HSE06 gives ordered Sc<sub>0.5</sub>Al<sub>0.5</sub>N [P3m1, No. 156] a calculated band gap of 4.12 eV. r2SCAN predicts that Li<sub>2</sub>AuBi [F-43m, No. 216] has an energy of formation of -0.47 eV/atom. r2SCAN gives TlMgCl3 [Pm-3m] a shear modulus of 22 GPa and a Young's modulus of 54 GPa. r2SCAN gives LiPbAlF<sub>6</sub> [P6<sub>3</sub>22, No. 182] a net moment of 0.00 μB/atom. r2SCAN gives TaB<sub>4</sub> (tantalum tetraboride) [C2/m, No. 12] a density of 9.06 g/cm³, a cohesive energy of 6.88 eV/atom and a states at Fermi level of 0.198 per eV per atom. r2SCAN predicts that Cs2RhH5 [Cmcm] has a net moment of 0.00 μB/atom. r2SCAN predicts that Ru2Be2Si [I4/mmm] has a shear modulus of 70 GPa and a Young's modulus of 190 GPa. r²SCANh predicts that CuSc<sub>3</sub>SiS<sub>7</sub> [P6<sub>3</sub>, No. 173] has a volume of 18.2 Å³/atom. r2SCAN gives LaBe<sub>2</sub>H<sub>7</sub> [P2<sub>1</sub>/m, No. 11] a density of 3.14 g/cm³, an energy above competing phases of -12 meV/atom and a cohesive energy of 3.13 eV/atom. PBE predicts that YAuGe [P63mc] has a calculated band gap of 0.00 eV. Measurements on it find a band gap of 0 eV (a metal, no gap). PBE predicts that Pb<sub>2</sub>HfO<sub>4</sub> [P2<sub>1</sub>/c, No. 14] has a density of 7.99 g/cm³, an energy above competing phases of 43 meV/atom and a cohesive energy of 5.61 eV/atom. r2SCAN predicts that Er<sub>4</sub>Y<sub>3</sub>Ir<sub>2</sub>Po<sub>2</sub>F<sub>2</sub> [Imm2, No. 44] has an energy of formation of -1.68 eV/atom.